Calculated properties

[r²SCAN] NbFe5 in F-43m: shear modulus = 99.0 GPa, Young's modulus = 249 GPa, Poisson ratio = 0.26, density = 7.99 g/cm³, hydrostatic bulk modulus = 171 GPa, universal anisotropy index = 0.09
[r²SCAN] BaCuN in C2/c: permittivity at 633 nm (ε1) = 8.0, permittivity at 633 nm (ε2) = 6.8
[r2SCAN+SOC] C15H23AlSi in P-1: valence spin splitting = 0.00 meV, valence spin splitting coefficient α = 0.00 eV Å, conduction spin splitting = 0.00 meV, conduction spin splitting coefficient α = 0.00 eV Å
[r²SCAN] La11Ni4Ge6 in C2/m: colour CIELAB (L*) = 76, colour CIELAB (a*) = -1, colour CIELAB (b*) = 2, colour CIELAB (C*) = 2
[r2SCAN+rVV10] Na3BaYb2BiSb2 in Amm2: electrons per atom (filled shells, Ba 5p) = 6.0, band centre from the Fermi level (filled shells, Ba 5p) = -14.53 eV, electrons per atom (filled shells, Yb 5d) = 1.5, electrons per atom (filled shells, Yb 4f) = 13.9, band centre from the Fermi level (filled shells, Yb 4f) = -0.10 eV, electrons per atom (filled shells, Bi 6s) = 1.7
[r²SCAN] AuSc6Se3S2 in C2/m: unscreened plasma energy of free electrons = 2.39 eV, least unscreened plasma energy over polarisations = 2.10 eV, lowest plasmon = 3.09 eV, width of clear window above plasmon = 0.00 eV, plasmonic quality −ε1/ε2 at 633 nm = 0.52, sunlight absorbed by an opaque piece = 46 %
[r²SCAN] Sr2Mo3As3 in P-6m2: colour CIELAB (L*) = 72, colour CIELAB (a*) = 0.00, colour CIELAB (b*) = 1, colour CIELAB (C*) = 1
[r²SCAN] Sc4Pt2Sn in P63/mmc: mean Bader basin volume (Sc) = 11.7 Å³, mean Bader basin volume (Pt) = 29.8 Å³, mean Bader basin volume (Sn) = 35.5 Å³
[r2SCAN+U] Gd5Co2O12 in P1: volume = 13 Å³ per atom
[r2SCAN+rVV10] La6PtAs2S3 in C2/m: band centre from the Fermi level (filled shells, As 4s) = -10.40 eV, electrons per atom (filled shells, As 4p) = 3.7, band centre from the Fermi level (filled shells, As 4p) = -2.41 eV, electrons per atom (filled shells, S 3p) = 4.6, band centre from the Fermi level (filled shells, S 3p) = -4.36 eV
[r2SCAN+rVV10] K2ZnSbH in P2_1/m: electrons per atom (filled shells, Sb 5p) = 4.7, band centre from the valence band top (filled shells, Sb 5p) = -0.88 eV, electrons per atom (filled shells, H 1s) = 1.6, band centre from the valence band top (filled shells, H 1s) = -3.59 eV
[HSE06] Ba3Sc2TaO9 in P-3m1: sizes of the largest moments within atomic spheres (O) = 0.29 μB
[HSE06] BaNd2In2O7 in P4_2/mnm (remark: 4f levels left out): calculated least direct gap = 4.03 eV
[r2SCAN+rVV10] C6H5N3 in P21/m: volume = 10 Å³ per atom [measured: volume = 10.31 Å³/atom (120 K, diffraction)]
[r²SCAN] YPd2Al9 in I41/amd: nearest neighbours (Pd–Al) = 2.60 Å, nearest neighbours (Y–Al) = 3.31 Å
[r²SCAN] La3RhPd2InSn2 in Amm2: states at the Fermi level = 0.65 per eV per atom